PW91 gives 2H-AlN (-1.5% (0001) biaxial strain) an average electron effective mass of 0.31 m0.
GGA-PBEsol gives HfZr₃N₄ (space group P6̄m2) a mean atomic volume of 11.7 Å^3/atom.
MACE-MPA-0 (machine-learned potential) predicts that NbCoCuAl (space group P4mm) has a formation enthalpy of -0.26 eV per atom.
r2SCAN+rVV10 predicts that gray tin (Sn) (P = 1 GPa) has a D(E) averaged from about 0.2 eV below to about 0.2 eV above EF of 0.022 states/eV per atom.
PBE+SOC gives HfNbC₂ (space group R3̄m) a D(E) averaged from about 0.2 eV below to about 0.2 eV above EF of 0.315 states/eV per atom and a mean magnitude of the group velocity on the Fermi surface of 6.406 10⁵ m/s.
PET-OMAD-S (machine-learned potential) gives Sc2BiSb (space group P4/mmm) a mean atomic volume of 25.3 Å^3/atom.
LDA gives D022 TaAl₃ a formation enthalpy of -0.33 eV per atom. In the lab, it shows a formation enthalpy of -95.3 kJ/mol (298 K, Knudsen effusion mass spectrometry).
r²SCAN gives Sc₂Co (space group I4/mcm) a c-axis resistivity–mean free path product of 24.29 10⁻¹⁶ Ω m².
GGA-PBEsol gives Ge2Si (space group I41/amd) (+1% biaxial strain in the (001) plane) (remark: without LO-TO splitting) a highest phonon wavenumber at q = 0 (without LO–TO splitting) of 394 cm^-1.
GGA-PBEsol predicts that full-Heusler NbFe2Al (space group Fm-3m) has a Poisson's ratio νH in the Hill approximation of 0.253, a vL (polycrystal) of 7.296 km/s, a transverse wave speed cT in a polycrystalline solid of 4.197 km/s and a Debye temperature from elastic constants of 597.9 K.
r²SCAN predicts that hexagonal WC has a ρab (phonon-limited, 300 K) of 12.95 μΩ-cm, a phonon-limited electrical resistivity ρc at room temperature of 12.60 μΩ-cm, an EPC constant λ of 0.159 and an electron mean free path at room temperature of 25.15 nm. In the lab, it shows a resistivity of 19.2 μΩ cm (WC type) and a resistivity of 19 μΩ cm.
MACE-MPA-0+D3(BJ) (machine-learned potential) gives zinc-blende BeSe (P = 10 GPa) (remark: without LO-TO splitting) a highest phonon wavenumber at q = 0 (without LO–TO splitting) of 539 cm^-1. Experimentally, BeSe (F-43m) has a highest zone-centre phonon of 501 cm⁻¹ (film, Raman scattering).
PET-OMAD-S (machine-learned potential) predicts that TiAl (space group P3̄m1) has a compression modulus of 91 GPa. As measured, TiAl (γ, P4/mmm) has a bulk modulus of 111 GPa.
r²SCAN gives CaC2-type BaO₂ (remark: doubtful) a shortest Ba nearest-neighbour distance of 2.683 Å.
HSE06@PBE predicts that KLaS2 (space group R-3m) (at 1.5 GPa) has a calculated energy band gap of 3.48 eV. As measured, KLaS2 (R-3m) has a band gap of 3.82 eV (doped, band edge in photoluminescence excitation).
r²SCAN gives SrNa (space group Pm3̄m) an EPC constant λ of 0.126 and an electron mean free path at room temperature of 33.38 nm.
PET-OMat-S (machine-learned potential) gives NbMo₅Pt₂ (space group P4̄m2) (remark: without LO-TO splitting) a highest phonon wavenumber at q = 0 (without LO–TO splitting) of 297 cm^-1.
AM05 gives chalcopyrite-type LiPN₂ (ε_[100] = +2%, uniaxial) an elastic strain energy of 2.064 meV/atom and a uniaxial stress σ (positive in tension) of 3.835 GPa.
GGA-PBEsol predicts that La₂Te₂S (space group P3̄m1) has a second-order elastic constant C11 of 54.37 GPa, a second-order elastic constant C12 of 14.93 GPa, a second-order elastic constant C13 of 11.93 GPa, a second-order elastic constant C33 of 20.58 GPa and a second-order elastic constant C44 of -0.19 GPa.
PET-OMAD-S (machine-learned potential) predicts that RbO₂ (space group I4/mmm) has a second-order elastic constant C44 of 1.36 GPa and a Poisson's ratio νH in the Hill approximation of 0.382.
GGA-PBEsol predicts that Ga₂AsN (space group P4̄m2) has an isotropic shear modulus μ (Hill approximation) of 49.30 GPa, a VRH-averaged elastic modulus E of 127.9 GPa, a second-order elastic constant C11 of 160.4 GPa, a second-order elastic constant C12 of 76.00 GPa, a second-order elastic constant C13 of 81.30 GPa and a second-order elastic constant C33 of 146.4 GPa.
GGA-PBEsol predicts that YNiBC (space group P4/nmm) has a mean atomic volume of 11.8 Å^3/atom.
GGA-PBEsol gives Heusler TiCu2In (space group Fm-3m) a formation enthalpy of -0.15 eV per atom.
PET-OMAD-S (machine-learned potential) gives cubic ZrN (ε_[110] = +1.5%, uniaxial) a mean atomic volume of 11.9 Å^3/atom. Measurements on unstrained ZrN (Fm-3m) find a volume of 11.99 Å³/atom (diffraction).
r²SCAN gives Al (space group Fm-3m) (+0.8% biaxial strain in the (111) plane) a D(E) averaged from about 0.2 eV below to about 0.2 eV above EF of 0.359 states/eV per atom, a mean magnitude of the group velocity on the Fermi surface of 15.24 10⁵ m/s, a direction-averaged ωp of 12.35 eV, a Drude plasma frequency for light polarized in the basal plane of 12.40 eV, a Drude ħω_p (c-axis component) of 12.24 eV and a ρ0λ averaged over transport directions of 5.341 10⁻¹⁶ Ω m². As measured, unstrained Al (Fm-3m) has a plasma energy of 14.98 eV, a plasma energy of 12.5 eV (298 K, intraband Drude strength, optical), a plasma energy of 14.76 eV (Drude parameter) and a product of resistivity and mean free path of 7.6 10⁻¹⁶ Ω m² (single crystal, by Fuchs' model, residual resistivity against thickness).
GGA-PBE predicts that HfSiC₂ (space group P4̄m2) has a compression modulus of 167 GPa.
GW (G0W0 from LDA) gives rock-salt NaBr (space group Fm3̄m) (ε_[001] = +2%, uniaxial) a calculated energy band gap of 6.50 eV. When unstrained NaBr (Fm-3m) is measured, the band gap is 7.1 eV.
r²SCAN predicts that rhombohedral CuScO₂ has a ρ_calc of 4.548 g/cm^3, a mean NN distance of 1.902 Å, a unit-cell edge length a of 3.224 Å, a c of 17.10 Å and a mean nearest-neighbour (NN) distance of scandium for a coordination number of 6 of 2.123 Å. In the lab, it shows a = 3.22, c = 17.099 Å (delafossite).
PET-OMAD-S (machine-learned potential) gives CsCl-type RhZn a compression modulus of 190 GPa.
LDA predicts that rutile-type RuO₂ has a mean atomic volume of 10.1 Å^3/atom. Experiment gives it a volume of 10.45 Å³/atom (diffraction).
optB88-vdW predicts that rock-salt LaS (space group Fm-3m) (-1% biaxial strain in the (001) plane) has a D(E) averaged from about 0.2 eV below to about 0.2 eV above EF of 0.487 states/eV per atom, a mean magnitude of the group velocity on the Fermi surface of 8.281 10⁵ m/s, an elastic strain energy of 3.621 meV/atom and an average in-plane normal stress (+ tensile, − compressive) of -2.358 GPa.
r²SCAN gives cubic HgF₂ (ε = -2.4% along [111], all other strain components zero) an elastic strain energy of 4.102 meV/atom and a uniaxial stress σ (positive in tension) of -3.242 GPa.